Computed values

With HSE12s, we obtain for SrPuO$_{4}$ (strontium plutonium oxide) [R-3m] a maximum site-projected spin moment of 2.617 μB.

With HSE06+D3(BJ), we obtain for PuBr3 [Cmcm] a maximum site-projected spin moment of 4.814 μB.

With SCAN, we obtain for scandium at the hafnium position in Ba$_{3}$Hf$_{2}$O$_{7}$ (barium hafnium oxide) [I4/mmm] (sublattice concentration 1/4) a maximum site-projected spin moment of 0.167 μB.

Calculations on the Sr-Eu-Mg-Bi compound SrEuMg$_{2}$Bi$_{4}$ [Cmcm] with HSE06 yield a maximum site-projected spin moment of 7.016 μB and an energy of mixing ΔE$_{mix}$ (reference states: EuMgBi$_{2}$ and SrMgBi$_{2}$, both in space group I4/mmm) of 0.492 meV per atom.

Calculations on a Cd$_{4}$MnS$_{4}$Se(100) slab [I-4] (13.8-Å-thick slab) with r2SCAN yield a maximum site-projected spin moment of 4.382 μB.

Calculations on MnS$_{2}$O$_{6}$F$_{2}$ [P-3] with rVV10 yield a maximum site-projected spin moment of 4.362 μB.

With mTASK, we obtain for chlorine at the oxygen position (site 4 of 5) in RbLaW$_{2}$O$_{8}$ (rubidium lanthanum tungsten oxide) [C2/m] (sublattice concentration 1/16) (remark: doubtful: differences from other cells or methods may come from unequal k-meshes, smearings or other settings) a maximum site-projected spin moment of 0.834 μB.

With r2SCAN, we obtain for KRbCoF$_{6}$ (potassium rubidium cobalt fluoride) [F-43m] a maximum site-projected spin moment of 3.467 μB and an energy of mixing ΔE$_{mix}$ (reference states: Rb$_{2}$CoF$_{6}$ and K$_{2}$CoF$_{6}$, both in space group Fm-3m) of 3.937 meV per atom.

With r2SCAN, we obtain for a (11-20)-oriented surface of TaCrAlC (tantalum chromium aluminum carbide) [P-6m2] (6.0-Å-thick slab) (remark: doubtful) a maximum site-projected spin moment of 2.676 μB.

Calculations on RbMnI$_{3}$ (rubidium manganese iodide) [P-1] with r2SCAN yield a maximum site-projected spin moment of 4.217 μB.

With HSE06, we obtain for Hf$_{3}$Zr$_{4}$VN$_{8}$ (hafnium zirconium vanadium nitride) [R-3m] a maximum site-projected spin moment of 2.094 μB.

Calculations on Ba$_{3}$HfFe$_{2}$O$_{9}$ (barium hafnium iron oxide) [P-3m1] with PBEsol (remark: doubtful: the moment doesn't fit the electron count, so bands are partly filled on this k-mesh) yield a maximum site-projected spin moment of 2.995 μB.

Calculations on the neutral arsenic vacancy in Ga$_{2}$PAs [P-4m2] (32 atoms/cell) with r2SCAN yield a maximum site-projected spin moment of 0.088 μB.

With r2SCAN, we obtain for K$_{2}$OsBr$_{6}$ (potassium osmium bromide) [C2/m] a maximum site-projected spin moment of 1.402 μB.

Calculations on Sr$_{2}$CoZnO$_{2}$Se$_{2}$ [Cm] with LDA+U yield a maximum site-projected spin moment of 2.458 μB.

Calculations on La$_{2}$NiPtO$_{6}$ (lanthanum nickel platinum oxide) [C2/m] with PBEsol (remark: not the ground state) yield a maximum site-projected spin moment of 1.435 μB.

Calculations on a (100)-oriented surface of dittmarite-type KH2NiPO5 (11.0 Å slab) with PBEsol yield a maximum site-projected spin moment of 1.607 μB.

Calculations on V$_{2}$AgO$_{6}$ (vanadium silver oxide) [P-1] with PBEsol yield a maximum site-projected spin moment of 0.421 μB.

With PBEsol+U, we obtain for a (010)-oriented surface of Sr$_{2}$UCu$_{2}$S$_{5}$ (strontium uranium copper sulfide) [C2/m] (3.9-Å-thick slab) a maximum site-projected spin moment of 1.851 μB.

Calculations on Rb2NaMnF6 [I4/mmm] with PBEsol yield a maximum site-projected spin moment of 3.328 μB.

Calculations on RbTbS$_{2}$ (rubidium terbium sulfide) [R-3m] with r2SCAN yield a maximum site-projected spin moment of 5.810 μB.

Calculations on double perovskite La$_{2}$CoPtO$_{6}$ with PBEsol yield a maximum site-projected spin moment of 2.354 μB. When La2CoPtO6 (P21/c) is measured, the ordered moment is 2.8 μB (monoclinic double perovskite, for Co, 12 K, neutron powder diffraction).

Calculations on Rb$_{2}$MnF$_{5}$ (rubidium manganese fluoride) [P4/mmm] with MS0 yield a maximum site-projected spin moment of 3.653 μB. In experiments on it, the ordered moment is 3.3 μB (for Mn, give or take 0.1, by neutron diffraction, on a powder).

Calculations on elpasolite Cs$_{2}$NaUCl$_{6}$ with PBEsol+SOC (remark: doubtful: the moment doesn't fit the electron count, so bands are partly filled on this k-mesh) yield a maximum site-projected spin moment of 2.472 μB and a largest single-atom μ$_{orb}$ (magnitude) of 4.370 μB.

With PBEsol, we obtain for a neutral O interstitial in LiVO2 [I41/amd] (32-atom cell) (remark: doubtful: the cells may be in different spin or electronic states, so their differences needn't come from the stated change) a maximum site-projected spin moment of 1.147 μB.

With optB86b-vdW, we obtain for SrMn$_{2}$Si$_{2}$ (strontium manganese silicide) [Fmmm] (remark: doubtful: the result may owe much to the strain of another method's geometry) a maximum site-projected spin moment of 2.953 μB.

Calculations on a (11-20)-oriented surface of LiRaFeF$_{6}$ (lithium radium iron fluoride) [P312] (5.3-Å-thick slab) with PBEsol yield a maximum site-projected spin moment of 3.947 μB.

Calculations on a (010)-oriented surface of Co-Pd-Ni compound Co$_{2}$Pd$_{6}$Ni [Fmmm] (11.1-Å-thick slab) with HSE06 (remark: doubtful: the cells may be in different spin or electronic states, so their differences needn't come from the stated change) yield a maximum site-projected spin moment of 2.434 μB.

Calculations on BaCu3O4 [Cmmm] with WC (remark: doubtful) yield a maximum site-projected spin moment of 0.023 μB.

With HSE06, we obtain for Pb$_{2}$UCoO$_{6}$ (lead uranium cobalt oxide) [Fm-3m] a maximum site-projected spin moment of 2.622 μB.

With HSE06, we obtain for indium at the copper position in CuBC$_{4}$N$_{4}$ [P-43m] (sublattice concentration 1/4) (remark: doubtful: the result may have an error that comes from the set-up or the analysis) a maximum site-projected spin moment of 0.131 μB.

With LAK, we obtain for a neutral copper-on-indium antisite defect in ScCu$_{2}$InO$_{4}$ (scandium copper indium oxide) [R-3m] (32 atoms/cell) a maximum site-projected spin moment of 0.843 μB.